First-principles data

## HfZrN2 (space group #12)
SCAN results
remark: doubtful: it includes the strain energy of another functional's geometry
energy of formation: -1.99 eV/atom

## In3S4 (space group #65), -3% [010] uniaxial strain
r2SCAN meta-GGA results
volume: 22.4 Å³/atom
observed: unstrained In3S4 (Fd-3m): volume = 22.02 Å³/atom (diffraction)